DFT results

When Ni12CoSn3 [P4/mmm] is calculated with SevenNet-0 (machine-learned potential), the lowest zone-center optical phonon frequency (negative if imaginary) is 58.81 cm⁻¹.
We ran DFT (r2SCAN) on Ag6ZnGa [P-6m2] and found that its formation energy from the elements is 0.00 eV atom⁻¹.
We ran optB88-vdW on Mo2Ti2CN [Imm2] (-1.5% biaxial strain in the (100) plane) and found that its cell volume per atom is 12.6 A^3/atom.
We ran PBEsol+U on Mn2YBaO6 [P4/mmm] and found that its cell volume per atom is 11.2 A^3/atom. In experiments on Mn2YBaO6 (P2), the volume is 11.58 Å³/atom (diffraction).
We ran WC on B2SbAs [Cm] (+2% uniaxial strain along [100]) and found that its electron effective mass is 0.29 m_e.
We ran DFT (r2SCAN) on Co6PtNi2 [P-3m1] and found that its total magnetic moment per atom is 1.40 μB per atom.
We ran r2SCAN+rVV10 on SrGe2I6 [C2/m] (+1% biaxial strain in the (001) plane) and found that its electron effective mass is 0.49 m_e.
When Mg2PbS3 [P3m1] is calculated with hybrid DFT (HSE06), the volumetric mass density is 3.709 g cm⁻³, the mean nearest-neighbour distance is 2.514 Å, the cell length a is 4.073 Å, the c-axis lattice parameter is 10.97 Å and the mean Mg-site bond distance (CN = 4) is 2.469 Å.
We ran PET-OMat-S (machine-learned potential) on WSi7C8 [P3m1] and found that its bulk modulus B is 212 GPa.
We ran hybrid DFT (HSE06) on Zn3MgSe4 [Cc] and found that its volumetric mass density is 4.645 g cm⁻³, its mean nearest-neighbour distance is 2.478 Å, its cell length a is 8.148 Å, its lattice parameter b is 14.13 Å, its c-axis lattice parameter is 7.806 Å and its lattice angle β of the conventional cell is 121.4 deg.
We ran hybrid DFT (HSE06) on AgLi2F3 [P-3m1] and found that its cell volume per atom is 10.2 A^3/atom.
We ran hybrid DFT (HSE06) on Y2Co5P2 [P4/mmm] and found that its total magnetic moment per atom is 0.60 μB per atom.